Calculated properties

Tl4SSe [C2/m], -2.4% biaxial strain in the (010) plane by rVV10 => density of states within about 0.2 eV of the Fermi energy 0.064 states/eV per atom, energy relative to the unstrained structure 4.850 meV per atom, average in-plane normal stress (+ tensile, − compressive) -1.052 GPa
SnSe (tin(II) selenide) [#11] by HISS+SOC => theoretical direct gap E_g,dir 1.174 eV, directional harmonic mean hole mass ⟨1/m_h*⟩⁻¹ 0.149 m0; vs lab value: SnSe (orthorhombic layered Pmcn, Pnma): smallest direct gap 1.05 eV (300 K, polarised white-light reflection/transmission); SnSe (orthorhombic, Pnma): hole mass 0.15 m_e (density-of-states)
In3Al2N3Sb2 [#44] by PET-OMat-S (machine-learned potential) (remark: without LO-TO splitting) => maximum zone-center phonon frequency (no LO-TO splitting) 521 cm^-1
Ge2SnS3 [#164] by PET-OMAD-S (machine-learned potential) => formation energy -0.3 eV atom⁻¹
Ca2AlNbO6 [Fm-3m] by PBEsol => lowest optical phonon frequency at Γ (imaginary shown as negative) -194.1 cm^-1, average high-frequency dielectric constant 4.674, n_avg (long-wavelength limit, mean over directions) 2.162, optical birefringence (extraordinary minus ordinary) 0.000
Zn5CuSiO8 [#71] by r2SCAN => cell volume per atom 10 Å³ per atom
Ti2WC2 [P4/mbm] by r2SCAN => density of states within about 0.2 eV of the Fermi energy 0.241 states/eV per atom
Ta4VMn5 [P4/mmm] by PET-OMat-S (machine-learned potential) => cell volume per atom 14 Å³ per atom